compound  symmetry  case  method  remark  calculated energy band gap [eV]  measured
trigonal zirconium titanium tin selenide Zr2TiSn2Se10  P3m1  -  optB88-vdW  -  0.19  -
orthorhombic GeH2ClI  Pna2_1  pressurized to 8 GPa  rVV10  -  2.59  -
Cu2In2S3Te  C2  at 3 GPa  DFT (LDA)  -  0.25  -
La2Fe2SiGe3  Pm  -  HISS  -  0.00  -
cubic molybdenum trifluoride (MoF3)  Pm-3m  -  HSEsol  -  2.55  -
Mg2AgAlTe4  I-42m  -1% biaxial strain in the (100) plane  DFT-r2SCAN  -  2.31  -
In4BiSe3  I4/mmm  on the lattice of In4BiTe3  DFT-PBEsol  -  0.00  -
SrCaIr2Al6  Amm2  -  DFT-PBEsol  -  0.00  -
triclinic C8H6Br4  P-1  pressurized to 8 GPa  DFT (LDA)  -  2.50  -
tetragonal silver indium sulfide  -  uniaxially strained by -1.5% along [110], zero transverse strain  DFT-HSE06  -  1.57  unstrained AgInS2 (I-42d): band gap 1.87 eV (300 K)
AlSc4N5  I4/m  -  DFT-HSE06  -  1.31  -
monoclinic Si2HCl5  P2_1/c  uniaxially strained by +3.6% along [001], zero transverse strain  PBE0  -  6.89  -
monoclinic C8H20AsLiO4  C2/c  pressurized to 12 GPa  mTASK  -  1.50  -
tetragonal intermetallic YMn2Co2  I4/mmm  (110)-plane biaxial strain: +1%  DFT-PBEsol  doubtful  0.00  -
tetragonal intermetallic TaRh4Al5  P4/mmm  -  DFT-HSE06  -  0.00  -
rhombohedral zinc platinum fluoride ZnPtF6  R-3  -  B3LYP  -  4.54  -
NpSb  Fm-3m  -  DFT-PBEsol  -  0.00  -
tetragonal intermetallic CoNi5  P4/mmm  -  HSE03  -  0.00  -
monoclinic calcium iridium gallium oxide Ca2IrGaO6  C2/m  (010)-plane biaxial strain: -0.75%  DFT-r2SCAN  -  0.00  -
Mn2Al3Ga3  Cmm2  -  HISS  -  0.00  -
orthorhombic Mg3TeSe2  Immm  (010)-plane biaxial strain: -2%  OFR2  -  1.07  -
tetragonal ordered GaAs0.4P0.6  I-4m2  -  DFT-HSE06  -  2.09  GaAs0.4P0.6 (alloy, F-43m): band gap 2.1 eV (300 K)
orthorhombic AlGa2N2P  Imm2  (010)-plane biaxial strain: +1%  DFT-HSE06  -  1.13  -
rhombohedral Al6TeO12  R-3  -  SOGGA11-X  -  8.03  -